{"formula": "YAu2Si2", "sg": "I4/mmm", "xc": "r2SCAN", "rigidity modulus [GPa]": 49, "tensile modulus [GPa]": 130}
{"formula": "orthorhombic SrNbO3", "case": "Br in an interstitial position (Br_i)", "xc": "r2SCAN", "ΔV on adding one Br atom [Å³]": 21.3, "net spin moment change of the simulation cell after inserting one bromine atom [μB]": 0.02}
{"formula": "PF5", "sg": "P63/mmc", "xc": "r2SCAN+rVV10", "bulk modulus B_0 [GPa]": 15}
{"formula": "B19 MoIr", "sg": "Pmma", "xc": "r2SCAN", "theoretical density [g/cm³]": 16.25, "formation energy with respect to competing phases [meV atom⁻¹]": -71, "E_coh per atom [eV/atom]": 6.70, "density of states at the Fermi level [per eV per atom]": 0.65}
{"formula": "GaAlSb2", "sg": "I-42d", "xc": "HSE06", "calculated electronic band gap [eV]": 1.4}
{"formula": "Sc2TiO5", "sg": "Cmcm", "xc": "a search for surface states (r2SCAN)", "remark": "may differ on a face or cut of like energy", "calculated energy range of the band gap covered by surface states [eV]": 0.26, "calculated extension of filled surface states into the gap from the valence band edge [eV]": 0.26, "calculated intrusion of empty surface bands into the bulk gap [eV]": 0.00}
{"formula": "Sc17OsMo3O36", "sg": "P1", "xc": "r2SCANh", "remark": "the magnetic order is undecided", "largest local moment [μB]": 1.35, "net magnetization [T]": 0.02}
{"formula": "NaErCl4", "sg": "P2/c", "xc": "r2SCAN", "rigidity modulus [GPa]": 10, "tensile modulus [GPa]": 27}
{"formula": "RbHfF5(001)", "sg": "Cmce", "xc": "r2SCAN", "ΔE_ads(CO) with the XC functional of this run [eV]": -0.155, "bond length of adsorbed CO [angstrom]": 1.124}
{"formula": "AgAuSe(20-1)", "sg": "C2/m", "xc": "r2SCAN", "vacuum work function [eV]": 5.0}
{"formula": "Mg2Ru3O8", "sg": "C2/m", "xc": "r2SCAN+U", "net magnetization [μ_B/atom]": 0.0}
{"formula": "scheelite-type YVO4", "sg": "I4_1/a", "case": "Cl in an interstitial position (Cl_i)", "xc": "the study of a defect in HSE06 (with r2SCAN's lattice and size correction)", "E_C − E_D (HSE06) [eV]": 1.83, "HSE06 defect acceptor level above the VBM [eV]": 2.69, "deepest defect level from the nearest band edge (HSE06) [eV]": 1.83}
{"formula": "Ho5Tl2Ga", "sg": "I4/mcm", "xc": "r2SCAN", "bulk modulus B_0 [GPa]": 60}
{"formula": "Pt5PbSi", "sg": "P4/mmm", "xc": "r2SCAN", "theoretical density [g/cm³]": 17.46, "formation energy with respect to competing phases [meV atom⁻¹]": 16, "E_coh per atom [eV/atom]": 5.54, "density of states at the Fermi level [per eV per atom]": 0.16}
{"formula": "Tm4Zr3O12", "sg": "P-1", "xc": "HSE06", "remark": "4f levels left out", "calculated electronic band gap [eV]": 5.8}
{"formula": "Sc3MgAl", "sg": "Cmcm", "xc": "r2SCAN", "formation energy per atom [eV/atom]": -0.2}
{"formula": "NdZnPO", "sg": "R-3m", "xc": "r2SCAN", "cell volume per atom [Å³ per atom]": 18}
{"formula": "BaCo(0001)", "sg": "R-3m", "xc": "r2SCAN+rVV10", "vacuum work function [eV]": 2.9}
{"formula": "cubic ZrV2O7", "sg": "Pa-3", "case": "neutral vanadium vacancy (Vac_V), at the V-rich extreme", "xc": "r2SCAN+U", "formation energy [eV]": 11.1}
{"formula": "Nb48BeSi15", "sg": "P1", "case": "dilute Be solute", "xc": "r2SCAN", "dopant solution energy [eV]": -0.22, "dissolution energy per dopant atom at saturation [eV]": 0.74, "change in supercell volume induced by a single dopant atom [Å³]": -4.1, "binding energy E_bind between a dopant atom and a vacancy [eV]": 0.03}
{"formula": "Bi2Ge3O9", "sg": "P6_3/m", "xc": "G0W0 with spin-orbit coupling", "calculated electronic band gap [eV]": 5.2}
{"formula": "InIr2O6", "sg": "P2_1/m", "xc": "r2SCAN", "theoretical density [g/cm³]": 9.56, "formation energy with respect to competing phases [meV atom⁻¹]": 88, "E_coh per atom [eV/atom]": 4.80}
{"formula": "skutterudite Sn3Ir2Se3", "xc": "r2SCAN+rVV10", "bulk modulus B_0 [GPa]": 109}
{"formula": "ordered Mg0.25Zn0.75S", "sg": "P-43m", "case": "S-site Sb (Sb_S)", "xc": "the study of a defect (r2SCAN, against HSE06's band edges)", "E_form (mid-gap Fermi level, growth conditions favoring the defect) [eV]": 1.84}
{"formula": "Ag2In2Te3S", "sg": "C2", "xc": "the study of doping limits (r2SCAN, against HSE06's band edges)", "upper limit of the Fermi level under n-type doping, measured down from the CBM [eV]": -0.04, "p-type Fermi level limit above E_v [eV]": -0.03}
{"formula": "Tb4As3Se", "sg": "I4/mmm", "xc": "r2SCAN+rVV10", "formation energy per atom [eV/atom]": -2.0}
{"formula": "ordered CdTe0.75S0.25", "sg": "P-43m", "xc": "HSE06 with spin-orbit coupling where it matters, averaged at 300 K, over all directions", "direction-averaged hole mass from HSE06 [mₑ]": 0.60}
{"formula": "NiCuBi2", "sg": "P-3m1", "xc": "r2SCAN", "theoretical density [g/cm³]": 11.05, "formation energy with respect to competing phases [meV atom⁻¹]": 59, "E_coh per atom [eV/atom]": 3.22, "density of states at the Fermi level [per eV per atom]": 0.39}
{"formula": "Ruddlesden-Popper Ba2ZrO4", "case": "pH: 7", "xc": "a Pourbaix diagram (r2SCAN, with tabulated energies of ions and oxides)", "ΔG_pbx (pH 7, 1.23 V) [eV/atom]": 0.49, "dissolved plus gaseous atom fraction on an O- and H-free basis (pH = 7, E = 1.23 V) [%]": 67, "volume ratio of oxygen-containing solid products to the parent phase at pH 7 and 1.23 V": 0.3}
{"formula": "ordered Mg0.5Zn0.5Te", "sg": "P-4m2", "xc": "an optimally tuned hybrid with spin-orbit coupling", "calculated electronic band gap [eV]": 2.9}
{"formula": "Zn2PN3", "sg": "Cmc21", "xc": "r2SCAN+rVV10", "rigidity modulus [GPa]": 104, "tensile modulus [GPa]": 266}
{"formula": "Hf5Al2C3", "sg": "R-3m", "xc": "r2SCAN", "E_form of the lowest-energy stoichiometric antisite pair [eV]": 3.62}